Simulation summary

According to DFT (LDA), the (100) surface of LaBiAl2O6 (space group I-42m) (8.1 Å film) has an ionisation energy of 6.29 eV.
According to HSE06@PBE, the wurtzite MgO (11-20) surface (space group P63mc, hexagonal) (slab thickness = 5.0 Å) has an ionisation energy of 6.72 eV. When MgO (Fm-3m) is measured, the ionisation energy is 6.7 eV (MIES).
According to DFT (r2SCAN), a sheet of WMoSe2Te2 (space group Cm, monoclinic) (2 monolayers) has an ionisation energy of 5.02 eV.
According to rev-vdW-DF2, the GaAl4Sb5 (100) surface (space group Imm2, orthorhombic) (slab thickness = 8.7 Å) has an ionisation energy of 4.91 eV.
According to DFT (PBEsol), the monoclinic LiYO2 (010) surface (slab thickness = 9.1 Å) has an ionisation energy of 4.60 eV.
According to hybrid DFT (HSE06), the LiSbO3 (11-20) surface (space group R-3, rhombohedral) (slab thickness = 10.4 Å) has an ionisation energy of 8.54 eV.
At the DFT (LDA) level, the SnSiGe2 (11-20) surface (space group P3m1, trigonal) (H-terminated 4.1 Å slab) shows an ionisation energy of 5.58 eV.
At the DFT (r2SCAN) level, a sheet of 3R-MoTe2 (2 monolayers) (remark: doubtful) shows an ionisation energy of 4.95 eV. Experimentally, MoTe2 (P63/mmc) has an ionisation energy of 4.9 eV ((0001) face, photoemission).
According to RPBE, the (10-10) surface of Sc2GaN3 (space group P-3m1) (10.8 Å film) has an ionisation energy of 4.15 eV.
According to DFT (PBEsol), a sheet of In4Se3S (remark: doubtful) has an ionisation energy of 6.00 eV.
At the DFT (PBE) level, a sheet of GeTe shows an ionisation energy of 3.97 eV.
According to PBE0@PBE, a sheet of MoW3S8 (space group R3m, rhombohedral) (2 monolayers) has an ionisation energy of 5.88 eV.
According to HSE06@PBE, the KAlF4 (100) surface (space group I-4m2, tetragonal) (slab thickness = 14.6 Å) has an ionisation energy of 10.76 eV.
According to HSE06@PBE, the wurtzite GaN (10-10) surface (slab thickness = 5.6 Å) has an ionisation energy of 6.57 eV. Experiment gives GaN (P63mc) an ionisation energy of 7.5 eV (p-type; sum of electron affinity and band gap).
At the MS2 level, the zinc-blende GaAs (110) surface (space group F-43m, cubic) (slab thickness = 16.3 Å) shows an ionisation energy of 5.11 eV. In the lab, it shows an ionisation energy of 5.5 eV (zinc blende, single crystal, (110) face, cleaved in UHV).
According to hybrid DFT (HSE06), the PbSnSe2 (100) surface (space group P4/nmm, tetragonal) (slab thickness = 8.7 Å) has an ionisation energy of 4.80 eV.
According to DFT (PBE), the MgBe3O4 (11-20) surface (space group P3m1, trigonal) (slab thickness = 5.7 Å) has an ionisation energy of 6.18 eV.
At the DFT (LDA) level, the InGaSbAs (11-20) surface (space group P3m1, trigonal) (slab thickness = 4.2 Å) shows an ionisation energy of 5.39 eV.
At the DFT (r2SCAN) level, the (11-20) surface of Ca2NI (space group R-3m) (7.5 Å film) shows an ionisation energy of 3.47 eV.
According to hybrid DFT (HSE06), the (001) face of altaite (PbTe) (slab thickness = 19.3 Å) has an ionisation energy of 4.91 eV. Experimentally, PbTe (Fm-3m) has an ionisation energy of 5 eV (photoemission threshold).
At the rev-vdW-DF2 level, a sheet of In2SeS (space group R3m, rhombohedral) (layer number N = 1) (remark: doubtful) shows an ionisation energy of 6.42 eV.
At the DFT (PBEsol) level, the (001) face of ordoñezite (ZnSb2O6) (slab thickness = 14.0 Å) shows an ionisation energy of 7.12 eV.
At the r2SCAN+D4 level, the Li3Al2GaO6 (010) surface (space group C2/m, monoclinic) (slab thickness = 12.8 Å) shows an ionisation energy of 6.22 eV.
According to hybrid DFT (HSE06), the Ga2AlN3 (11-20) surface (space group P3m1, trigonal) (slab thickness = 4.8 Å) has an ionisation energy of 6.19 eV.
According to DFT (PBEsol), a sheet of BiSbSe2Te has an ionisation energy of 5.59 eV.
According to DFT (r2SCAN), the Li3PS2Se2 (100) surface (space group P-421m, tetragonal) (slab thickness = 12.3 Å) has an ionisation energy of 6.21 eV.
At the DFT (r2SCAN) level, the AlTaO4 (001) surface (space group P2/c, monoclinic) (slab thickness = 9.8 Å) shows an ionisation energy of 7.06 eV.
According to r2SCAN+D4, the (100) surface of MgCdHg3S5 (space group Imm2) (8.3 Å film) has an ionisation energy of 5.99 eV.
According to r2SCAN+rVV10, a sheet of romarchite (SnO) (2 monolayers) has an ionisation energy of 4.74 eV. Measurements on SnO (P4/nmm) find an ionisation energy of 4.65 eV (film, p-type, measured in air, photoelectron spectroscopy in air).
At the DFT (LDA) level, a sheet of alpha-GeSe (3 monolayers) shows an ionisation energy of 4.74 eV. When GeSe (orthorhombic (GeS-type, Pnma)) is measured, the ionisation energy is 5.47 eV (photoemission).
According to PBE0@PBE, the rock-salt RbBr (110) surface (slab thickness = 14.5 Å) has an ionisation energy of 6.79 eV.
According to PBE+D3(BJ), a sheet of CdMgCl4 (space group C2/m, monoclinic) (layer number N = 1) has an ionisation energy of 7.92 eV.